Computed values

IrCo$_5$MoW (Amm2, #38) was studied in PET-OMat-S (machine-learned potential), where its volume equals 12.1 Å³ per atom.
Within PBE, Ti$_2$ZrWSi$_8$ (Amm2, #38) (remark: doubtful: it includes the strain energy of another functional's geometry) is found to have an E$_f$ of -0.42 eV/atom.
Within HSE06, a sheet of BSb is found to have an IP of 4.72 eV.
nickel (Ni) was studied in PBE+SOC, where its net magnetization equals 0.64 Bohr magnetons per atom. In the lab, Ni (Fm-3m) shows a saturation moment per atom of 0.6 μB (bulk value).
Within SCAN, CdCo (P$\bar{6}$m2, #187) is found to have a net magnetization of 0.92 Bohr magnetons per atom.
Within PBE, PbSi2 (P3m1) (on the lattice of SnSi2) is found to have a density of states within about 0.4 eV of the Fermi energy of 0.278 states/eV per atom.
PbSi$_5$N$_8$ (R$\bar{3}$m, #166) was studied in PBE0@PBE, where its calculated energy gap equals 2.88 eV.
baddeleyite-type TiO2 (P21/c) was studied in PBEsol, where its lowest zone-center optical phonon frequency (negative if imaginary) equals 136.0 cm⁻¹, its ⟨ε$_∞$⟩ equals 7.721 and its isotropically averaged refractive index n(λ → ∞) equals 2.779. In the lab, TiO2 (anatase, I41/amd) shows a refractive index of 2.52 (mean index). In the lab, TiO2 (rutile, P42/mnm) shows an electronic permittivity of 7.33 (low temperature).
GeSnO3 (Amm2) was studied in PBE, where its lowest zone-center optical phonon frequency (negative if imaginary) equals -218.6 cm⁻¹.
PtRu$_3$ (Imm2, #44) (biaxial ε$_∥$ = +1.5%, (001) plane) was studied in PBE, where its volume equals 14.5 Å³ per atom.
MoWNi (P3m1) was studied in LDA, where its density of states within about 0.2 eV of the Fermi energy equals 1.060 states/eV per atom and its average band velocity magnitude at E$_F$ equals 3.497 10⁵ m/s.
ZnMgO$_2$ (R3m, #160) (pressure: 3 GPa) was studied in PBE, where its calculated direct band gap equals 1.680 eV. In the lab, ZnMgO2 (alloy, P63mc) shows a band gap of 4.5 eV (film).
Within PBE, a two-dimensional structure of SnZrHfSe$_6$ (isotropic in-plane strain of +3%) is found to have an IP of 5.97 eV.
Within PBE, K$_3$Cl$_2$I (P$\bar{6}$m2, #187) is found to have a CBM effective mass of 0.42 m_0.
AlGa$_3$N$_4$ (P$\bar{4}$3m, #215) (biaxial ε$_∥$ = -1%, (001) plane) was studied in PBEsol, where its crystal density equals 5.497 g/cm3, its avg. NN distance r$_{NN}$ equals 1.909 Å, its smallest first-neighbour distance of gallium equals 1.941 Å, its longest Ga bond length in the first coordination shell equals 1.941 Å and its strain perpendicular to the (001) plane equals 1.075 %.
A two-dimensional structure of ZrHfSe$_3$Te (isotropic in-plane strain of +1%) was studied in r2SCAN, where its IP equals 5.20 eV.
Within GFN1-xTB (tight binding), Al$_3$PAs$_2$ (Cmc2$_1$, #36) (-1.5% [010] uniaxial strain) is found to have an E(ε) − E(0) of 1.323 meV atom⁻¹ and a uniaxial stress σ (positive in tension) of -1.310 GPa.
Within PET-OMAD-S (machine-learned potential), ScInNP (P3m1, #156) (biaxial ε$_∥$ = +0.75%, (0001) plane) is found to have an E(ε) − E(0) of 1.092 meV atom⁻¹ and an average in-plane normal stress (+ tensile, − compressive) of 1.237 GPa.
Within LDA, tin(II) fluoride (SnF$_2$) (P4$_2$/mnm, #136) (remark: doubtful: it includes the strain energy of another functional's geometry) is found to have a relative energy vs. the P41212 polymorph of 107.3 meV atom⁻¹.
InPd$_5$As (P4/mmm, #123) (biaxial ε$_∥$ = -1.5%, (001) plane) was studied in PBEsol, where its volume equals 15.6 Å³ per atom.
A two-dimensional structure of MoTaSe$_3$Te (isotropic in-plane strain of -1%) was studied in r2SCAN, where its avg. NN distance r$_{NN}$ equals 2.579 Å, its distance between the outermost atomic planes equals 3.548 Å, its smallest first-neighbour distance of selenium equals 2.536 Å and its longest Se bond length in the first coordination shell equals 2.588 Å.
MnCdSeTe (Cm, #8) (+1.5% [100] uniaxial strain, lateral dimensions fixed) was studied in HSE06, where its net magnetization equals 0.00 Bohr magnetons per atom.
SrAuSi3 (I4mm) (+1.5% biaxial strain in the (001) plane) was studied in PET-OMAD-S (machine-learned potential), where its lowest zone-center optical phonon frequency (negative if imaginary) equals 96.20 cm⁻¹.
InTi$_2$C MAX phase was studied in PBEsol, where its a equals 3.108 Å, its unit-cell parameter c equals 14.03 Å, its crystal density equals 6.296 g/cm3, its avg. NN distance r$_{NN}$ equals 2.330 Å, its smallest first-neighbour distance of titanium equals 2.107 Å and its longest Ti bond length in the first coordination shell equals 2.107 Å. Experimentally, it has a = 3.13, c = 14.06 Å (MAX phase) and a density of 6.2 g/cm³ (theoretical density from lattice parameters).